Q: What does DFT-r2SCAN give for Ba3Si2As4 (C2/c)?
A: The modulus of rigidity is 25 GPa and the Young's modulus E is 62 GPa.

Q: What does vdW-DF-cx give for Bi<sub>2</sub>GeTe<sub>4</sub> (R-3m)?
A: The volume is 31.6 Å^3/atom.
When it is measured, the volume is 29.61 Å³/atom (diffraction).

Task: estimate the DFT-r2SCAN result for L21 Co<sub>2</sub>TiSi(110) surface.
Answer: E<sub>surf</sub> 2.42 J m⁻²

Q: What does DFT-r2SCAN give for KLiSe (P4/nmm)?
A: The mass density is 2.84 g/cm3, the energy relative to the most stable decomposition products is -48 meV/atom and the E<sub>coh</sub> is 3.06 eV per atom.